{"compound": "Ca12PbO13", "space_group": "I4/m", "method": "hybrid DFT (HSE06)", "E_f [eV/atom]": -2.82}
{"compound": "Fe2Co4PdPt8Al", "space_group": "P4/mmm", "method": "DFT (r2SCAN)", "theoretical density [g/cm3]": 15.31, "signed distance to the hull of all other phases (positive above) [meV/atom]": 42, "cohesion energy [eV/atom]": 5.41, "total DOS at the Fermi energy [per eV per atom]": 0.62}
{"compound": "Bi6As10O23", "space_group": "P1", "method": "r2SCAN+rVV10", "signed distance to the hull of all other phases (positive above) [meV/atom]": 44}
{"compound": "In3SbS2", "space_group": "Pmn2_1", "system": "(121) surface plane", "method": "r2SCAN+rVV10", "surface formation energy [J/m^2]": 0.46}
{"compound": "Sr29La2O32", "space_group": "Cmmm", "method": "DFT (r2SCAN)", "signed distance to the hull of all other phases (positive above) [meV/atom]": 19}
{"compound": "BaFe8CoSi4", "space_group": "I4/mcm", "method": "DFT (r2SCAN)", "cell volume per atom [Å3/atom]": 14.1}
{"compound": "Y2MgRe3", "space_group": "P6_3/mmc", "method": "DFT (r2SCAN)", "E_f [eV/atom]": -0.10}
{"compound": "Bi2S3", "space_group": "R-3m", "method": "vdW-DF-cx", "magnetization M [μ_B/atom]": 0.00}
{"compound": "Ta2InC", "space_group": "R-3m", "method": "DFT (r2SCAN)", "theoretical density [g/cm3]": 12.44, "signed distance to the hull of all other phases (positive above) [meV/atom]": 35, "cohesion energy [eV/atom]": 6.97, "total DOS at the Fermi energy [per eV per atom]": 0.41}
{"compound": "Na2ZrO3", "space_group": "C2/c", "method": "DFT (r2SCAN)", "cell volume per atom [Å3/atom]": 12.4}
{"compound": "K2Na6Mg7ZnH24", "space_group": "R-3", "method": "DFT (r2SCAN)", "theoretical density [g/cm3]": 1.75, "signed distance to the hull of all other phases (positive above) [meV/atom]": 25, "cohesion energy [eV/atom]": 2.22}
{"compound": "BaSc2Te4", "space_group": "Cmcm", "system": "(130) surface plane", "method": "DFT (r2SCAN)", "surface formation energy [J/m^2]": 0.34}
{"compound": "Y14H3O14F11", "space_group": "R3", "method": "DFT (r2SCAN)", "magnetization M [μ_B/atom]": 0.00}
{"compound": "Ag2MgGeO4", "space_group": "I-4", "method": "hybrid DFT (HSE06)", "calculated Eg (direct) [eV]": 2.19}
{"compound": "Hg5CdZn2S8", "space_group": "P-42m", "method": "DFT (r2SCAN)", "shear modulus G [GPa]": 19, "Young's modulus of elasticity [GPa]": 51}
{"compound": "3R-ZrCl2", "system": "(11-20) surface plane, slab: large", "method": "the study of adsorption in HSE06 (starting from r2SCAN's structures)", "ΔE_H* (HSE06) [eV]": -0.86}
{"compound": "HfIr3", "space_group": "P63/mmc", "method": "DFT (r2SCAN)", "spin polarization of the current (negative for minority spin) [%]": 0.00, "lowest plasma frequency ωp along any direction [eV]": 4.57, "largest principal value of the plasma frequency tensor [eV]": 4.87, "ρλ [10⁻¹⁶ Ω m²]": 10.9, "ρλ figure of merit along the optimum axis [10⁻¹⁶ Ω m²]": 9.0, "worst-axis ρλ product [10⁻¹⁶ Ω m²]": 12.1}
{"compound": "KBa7Hf8N16", "space_group": "P4mm", "method": "DFT (r2SCAN)", "cell volume per atom [Å3/atom]": 17.9}
{"compound": "AgBe2AlTe4", "space_group": "I-42m", "system": "(101) surface", "method": "r2SCAN+rVV10", "surface formation energy [J/m^2]": 0.54}
{"compound": "Hg2ZnTe3", "space_group": "Cc", "method": "HSE06+D3", "magnetization M [μ_B/atom]": 0.00}
{"compound": "CsK7Si8", "space_group": "Pa-3", "method": "r2SCAN+rVV10", "calculated bandgap [eV]": 1.97}
{"compound": "WSi2N4", "space_group": "P6_3/mmc", "method": "hybrid DFT (HSE06)", "calculated Eg (direct) [eV]": 3.37, "calculated fundamental gap including spin–orbit effects [eV]": 2.97}
{"compound": "YHf2N3", "space_group": "P-3m1", "system": "(0001) surface plane", "method": "DFT (r2SCAN)", "WF [eV]": 3.61}
{"compound": "WMo2B2", "space_group": "P4/mbm", "method": "DFT (r2SCAN)", "cell volume per atom [Å3/atom]": 11.4}
{"compound": "LaMg2PN4", "space_group": "I-42m", "method": "PBEsol ΔSCF, scaled to measurement", "estimated position of the lowest-energy 4f–5d absorption of trivalent cerium [eV]": 2.52}
{"compound": "CsAgHg2Si2Te6", "space_group": "P-1", "method": "r2SCAN+rVV10", "surface energy weighted by Wulff facet area fractions [J/m^2]": 0.19, "largest {hkl} Wulff area fraction [%]": 38, "particle flatness (Wulff model)": 1.31, "elongation of the Wulff shape": 1.71, "Wulff crystal sphericity": 0.82, "5 nm particle formation energy [eV/atom]": -0.231}
{"compound": "Si2O(BO3)2", "space_group": "Pnn2", "method": "r2SCAN+rVV10", "calculated Eg (direct) [eV]": 6.49}
{"compound": "Lu6MgPt7", "space_group": "R-3", "system": "(11-20) surface", "method": "DFT (r2SCAN)", "surface formation energy [J/m^2]": 1.29}
{"compound": "stage-1 LiC6", "system": "(0001) surface plane", "method": "DFT (r2SCAN)", "remark": "on (0001), next to C and Li", "r2SCAN activation energy for H2 dissociation from the gas phase [eV]": 0.46, "ΔE‡_diss(H2*, r²SCAN) [eV]": 0.52, "DFT-r2SCAN transition-state energy for bond cleavage in H2 [eV]": 0.46, "r²SCAN co-adsorption energy of adjacent H2 fragments [eV]": -0.84}
{"compound": "Ga(NH2)F2", "space_group": "Pnma", "method": "DFT (r2SCAN)", "electron effective mass for density of states calculations [m_0]": 0.50, "density of states effective mass of holes mdh [m_0]": 3.04, "smallest splitting between the lowest and next conduction bands near the conduction band minimum [eV]": 1.27, "minimum directional electron effective mass [m_0]": 0.43, "heaviest principal electron mass [m_0]": 0.58, "energy separation between the CBM and the opposite-spin conduction band edge [eV]": 0.00}
{"compound": "Mg6ZrO8", "space_group": "Fm-3m", "method": "DFT (r2SCAN)", "magnetization M [μ_B/atom]": 0.00}
{"compound": "Sn(SeO4)2", "space_group": "P-3", "method": "r2SCAN+rVV10", "calculated bandgap [eV]": 2.82}